First-principles data

Formula & Space group & Case & experiment & Method & Remark & Result \\
\hline
ordered Si$_{0.5}$Ge$_{0.5}$O$_2$ & Cmmm, No. 65 & - & - & HSE06 & - & calculated E$_g$ (direct) 4.954 eV \\
Hf3ZrO8 & P2/m & at 3 GPa & - & LAK & doubtful & electron effective mass 1.04 mₑ \\
fluorite CdF2 & Fm-3m & +0.8% biaxial strain in the (111) plane & unstrained CdF2 (Fm-3m): smallest direct gap 8.7 eV & PBE & - & calculated E$_g$ (direct) 3.376 eV \\
TiTaCSi & R3m & at 6 GPa & - & PW91 & - & V/N 13.3 Å3/atom \\
BiO$_2$ & P4$_2$/mnm, No. 136 & +2.4% uniaxial strain along [001] & unstrained BiO2 (P21/m): volume 23.80 Å³/atom (298 K, diffraction) & r2SCAN & - & V/N 15.5 Å3/atom \\
Cs2KHoCl6 & Fm-3m & - & - & HSE06 & - & net spin moment 0.40 Bohr magnetons per atom \\
Zn$_2$SnGeN$_4$ & Pc, No. 7 & -1% biaxial strain in the (010) plane & - & PET-OMat-S (machine-learned potential) & - & V/N 12.7 Å3/atom \\
cubic perovskite PbSnO$_3$ & - & at 9 GPa & PbSnO3 (Fd-3m) at ambient pressure: band gap 2.8 eV (powder, UV-vis diffuse reflectance) & r2SCAN & - & calculated electronic band gap 2.92 eV \\
WSSe & - & 2D form & - & SCAN & - & ΔE$_f$ -0.66 eV atom⁻¹ \\
RuPd$_2$Ir$_3$Si$_3$ & Amm2, No. 38 & - & - & revTPSS & doubtful: it includes the strain energy of another functional's geometry & ΔE$_f$ -0.50 eV atom⁻¹ \\
half-Heusler TiCoSb & F-43m & at 4 GPa & TiCoSb (half-Heusler C1b, F-43m) at ambient pressure: hole mass 0.59 m_e (single crystal, light holes, ARPES) & r2SCAN & - & harmonic average of the effective mass of holes over crystal directions 0.708 mₑ \\
Sn$_2$ZnCd$_3$SSe$_5$ & P3m1, No. 156 & - & - & PBE & - & calculated electronic band gap 0.47 eV \\
AlCu$_3$ & Pmm2, No. 25 & - & AlCu3 (phase not stated): formation enthalpy -16.8 kcal/mol (298 K) & vdW-DF & doubtful: it includes the strain energy of another functional's geometry & ΔE$_f$ -0.12 eV atom⁻¹ \\
Al3PAs2 & P3m1 & +3% shear strain between [11-20] and [0001] & - & LDA & - & electron effective mass 0.32 mₑ \\
LiNb$_2$O$_5$ & Pmmn, No. 59 & - & - & PBE+D3(BJ) & - & calculated electronic band gap 0.00 eV \\
Sc3AlN4 & P4/mmm & - & - & PBE+D3(BJ)-ATM & - & c$_{44}$ 179.4 GPa; ν$_{VRH}$ 0.190; longitudinal sound speed in the polycrystalline material 10.10 km s⁻¹; aggregate shear-wave velocity V$_S$ 6.249 km s⁻¹; Debye temperature derived from elastic moduli 933.5 K \\